Mg$_2$GeSiN$_4$ [Pc, monoclinic], at 2.5 GPa
functional: r2SCAN
ε$_s$: 8.3

Y$_2$TiSiO$_7$ [Cm, monoclinic]
functional: r²SCAN+rVV10
ΔE$_f$: -3.60 eV atom⁻¹

double perovskite Ca$_2$NiWO$_6$
functional: PBE+U
net magnetic moment μ: 0.20 μ_B/atom

SnGeSi$_{10}$ [Cm, monoclinic]
functional: MACE-MPA-0 (machine-learned potential)
volume: 21.8 Å3/atom

KFeTe$_2$ [C2/c, monoclinic], +3% biaxial strain in the (010) plane
functional: mBJ
net magnetic moment μ: 0.00 μ_B/atom

tungsten trioxide (WO$_3$) [P-42$_1$m, tetragonal]
functional: PBEsol
volume: 13.9 Å3/atom
measured: WO3 (P21/c): volume = 13.24 Å³/atom (diffraction)

K3NaTe2O6 [P-3], -3.6% biaxial strain in the (0001) plane, other dimensions held
functional: MACE-MPA-0 (machine-learned potential)
E$_{strain}$: 13.46 meV/atom
mean in-plane stress σ$_∥$ (positive = tensile): -3.352 GPa

rocksalt nickel oxide
functional: SCAN
remark: doubtful
near-Fermi-level density of states (DOS, window half-width ≈ 0.2 eV): 0.875 states/eV per atom
average v$_F$: 4.267 10⁵ m/s

ZrTiCo$_2$Sb$_2$ [P-4m2, tetragonal]
functional: r²SCAN+rVV10
volume: 17.5 Å3/atom

BiSb$_3$Se$_3$Te$_3$, 2D sheet, +3% uniaxial strain in its plane, at right angles to a shortest lattice vector
functional: PBEsol
E$_{strain}$: 4.471 meV/atom
uniaxial stress (tension positive): 1.579 N/m

BeSnCTe [R3m, rhombohedral]
functional: PBEsol
near-Fermi-level density of states (DOS, window half-width ≈ 0.2 eV): 0.546 states/eV per atom
average v$_F$: 7.240 10⁵ m/s

TaSiC$_2$ [P3m1, trigonal], +4.5% biaxial strain in the (0001) plane
functional: PBE
unit-cell parameter a: 3.365 Å
c-axis length: 5.401 Å
ρ: 7.306 g/cc
mean NN distance: 1.993 Å
shortest Ta nearest-neighbour distance: 2.091 Å
maximum distance from Ta to its first-shell neighbors: 2.161 Å

CsMgBi [P4/nmm, tetragonal]
functional: r2SCAN
reciprocal of the direction-averaged inverse hole effective mass: 0.450 m_0
polycrystalline shear modulus in the Voigt-Reuss-Hill approximation: 10.67 GPa
Young's modulus E in the Hill approximation: 26.51 GPa
C$_{11}$: 42.90 GPa
C$_{12}$: 5.77 GPa

SnGeSeTe [P4mm, tetragonal]
functional: r2SCAN
remark: doubtful: the gap is so narrow that the bands may be inverted
reciprocal of the direction-averaged inverse hole effective mass: 0.148 m_0

inverse spinel magnesium gallate [Imma, orthorhombic], +2.25% uniaxial strain along [001], other dimensions held
functional: PBEsol
mean NN distance: 1.927 Å
shortest Mg nearest-neighbour distance: 2.046 Å
maximum distance from Mg to its first-shell neighbors: 2.099 Å

BaCaTi$_2$O$_6$ [Pm, monoclinic], at 12 GPa
functional: HSE06
calculated direct band gap: 3.555 eV

LiInBr$_2$I$_2$ [P2/m, monoclinic], +2% biaxial strain in the (100) plane
functional: PBE+D3(BJ)
maximum distance from I to its first-shell neighbors: 2.967 Å
perpendicular strain ε$_⊥$ along the (100) normal: -1.079 %

SRO (SrRuO$_3$) [I4/mcm, tetragonal]
functional: r2SCAN
near-Fermi-level density of states (DOS, window half-width ≈ 0.2 eV): 0.248 states/eV per atom
DOS spin polarization near E$_F$: -90.85 %
highest spin magnetic moment among all atomic sites: 1.123 μ_B
measured: SrRuO3 (Pnma): ordered moment = 1.4 μB (for Ru, neutron powder diffraction)

Na$_4$SnO$_3$ [Cc, monoclinic], -2.4% biaxial strain in the (100) plane, other dimensions held
functional: GLLB-SC
effective mass of electrons: 1.43 m_0

delta-tungsten mononitride [P-6m2, hexagonal]
functional: PET-OMat-S (machine-learned potential)
volume: 10.4 Å3/atom
measured: volume = 10.23 Å³/atom (diffraction)

Mg$_2$ZnSe$_2$S [Cmc2$_1$, orthorhombic], on the lattice of Mg2CdSe2S
functional: r2SCAN
mean NN distance: 2.484 Å
mean distance d$_{avg}$ of the 4 nearest atoms from the Zn site: 2.472 Å

Ba$_3$TiO$_5$ [I4/mcm, tetragonal], +1% biaxial strain in the (110) plane
functional: PBE
perpendicular strain ε$_⊥$ along the (110) normal: -0.879 %

Nb$_3$VSe$_8$ [P3m1, trigonal]
functional: PBE+D3(BJ)
volume: 20.3 Å3/atom

Rb$_2$MnSn$_2$O$_6$ [C222$_1$, orthorhombic]
functional: r2SCAN
calculated gap between occupied and unoccupied bands at the sampled k-points (may overestimate the band gap, reported as 0 below 0.1 eV): 0.76 eV

CuPt-ordered InP$_{0.5}$As$_{0.5}$, +1% biaxial strain in the (0001) plane
functional: PBE
volume: 28.6 Å3/atom

LiPt2Ge [Fm-3m]
functional: LDA
remark: doubtful: the cell is unstable against strain in DFT
C$_{11}$: 109.4 GPa
C$_{12}$: 225.9 GPa
C$_{44}$: 82.56 GPa

NiPt [R-3m, rhombohedral], spins alternating (11-20) planes
functional: PBEsol
net magnetic moment μ: 0.00 μ_B/atom
measured: NiPt (disordered, Fm-3m): saturation moment per atom = 0.25 μB (disordered, vibrating sample magnetometer)

TaMoS3Se [P-3m1], +2.4% uniaxial strain along [11-20], other dimensions held
functional: PBE+D3(BJ)
calculated band gap: 0.00 eV

W4MoN5 [P-6m2], -1% uniaxial strain along [0001]
functional: r2SCAN
unit-cell parameter a: 2.867 Å
c-axis length: 14.32 Å
ρ: 14.68 g/cc
mean NN distance: 2.176 Å
shortest W nearest-neighbour distance: 2.148 Å
maximum distance from W to its first-shell neighbors: 2.196 Å

NbWS$_3$Se [P3m1, trigonal], +1.2% biaxial strain in the (0001) plane
functional: PBE+D3(BJ)
volume: 18.9 Å3/atom

chalcopyrite In$_{0.5}$Ga$_{0.5}$P, -3% biaxial strain in the (001) plane
functional: PET-OMAD-S (machine-learned potential)
volume: 22.0 Å3/atom

indium monoselenide (InSe), 2D sheet, -0.75% biaxial strain in its plane
functional: PBE
reciprocal of the direction-averaged inverse hole effective mass: 4.024 m_0
E$_{strain}$: 0.811 meV/atom
average in-plane stress (tensile positive): -0.484 N/m